According to DFT (PBEsol), titanium ditelluride (space group No. 205) has a V/N of 25.6 Å³/atom. Measurements on TiTe2 (P-3m1) find a volume of 26.76 Å³/atom (diffraction).
According to PET-MAD-S 1.6 (machine-learned potential), Na2CdGe (space group F-43m) has a softest optical mode frequency at q = 0 (negative if unstable) of 108.7 1/cm.
At the DFT (PBE) level, TiV2TaO8 (space group Pm) shows a V-site bond length averaged over the 6 nearest neighbours of 1.989 angstrom.
According to DFT (PBE), ReSeO₆ (space group No. 191) (at 1.5 GPa) has a calculated Eg of 0.00 eV.